We ran r²SCAN on Pr5As4Te in Immm, orthorhombic and found that its volume is 29.2 Å³ per atom. We ran the study of doping limits (r²SCAN, against HSE06's band edges) on Mg2Si2AsP3 in C2 and found that its n-type doping limit below the conduction-band bottom is -0.283 eV and its p-type doping limit above the valence-band top is 0.31 eV. When NaLiCdO2 in C2/m, monoclinic is calculated with r²SCAN, the formation energy is -1.49 eV per atom. When Ga2SiS in I-42d, tetragonal is calculated with HSE06 with spin-orbit coupling, the theoretical band gap is 2.08 eV. We ran r²SCAN+rVV10 on a La5Ge3N(10-12) slab in P63/mcm, hexagonal and found that its surface energy is 1.04 J/m². When monoclinic ZrO2 in P21/c, monoclinic is calculated with G0W0 from r²SCAN (with r²SCAN's spin-orbit coupling added), the theoretical least direct gap by G0W0 with spin-orbit coupling is 5.62 eV and the theoretical excess of the least direct gap over the band gap by G0W0 with spin-orbit coupling is 0.05 eV. We ran r²SCAN on Yb in dilute solid solution in Hf4ZrC5 in I4/m, tetragonal and found that its heat of solution of Yb is 0.22 eV, its heat of solution of Yb at saturation is 0.80 eV and its change of volume by one atom of Yb is 2.3 Å³. We ran r²SCANh on Cu16Si8TeSe16S7 in Pm and found that its net magnetic moment is 0.00 μB per atom. We ran r²SCAN on a Sc4TeS2(10-17) slab in R-3m, rhombohedral and found that its surface energy is 0.65 J/m². When a BiHgO3(0001) slab in R-3c, rhombohedral is calculated with r²SCAN, the work function is 4.69 eV. When KNaZnAs2O7 in P21/c, monoclinic is calculated with HSE06, the theoretical least direct gap is 5.22 eV. When Ge2AsTe3 in Immm, orthorhombic is calculated with r²SCAN+rVV10, the net magnetic moment is 0.00 μB per atom. We ran r²SCAN on ScFe4Al8 in I4/mmm, tetragonal and found that its mean energy of a set of vacancies is 1.94 eV. When a Pb3(AsO4)2(10-11) slab in R-3m, rhombohedral is calculated with r²SCAN (remark: perhaps lowered by a distortion), the surface energy is 0.30 J/m². When Rb2Zn5As4 in Cmcm, orthorhombic is calculated with r²SCAN+rVV10, the bulk modulus is 54 GPa. In experiments on Cu2C5NH12Br3 (P-1), the volume is 11.74 Å³/atom (173 K, diffraction). When Cu2C5NH12Br3 in P-1, triclinic is calculated with r²SCAN+rVV10, the volume is 11.2 Å³ per atom.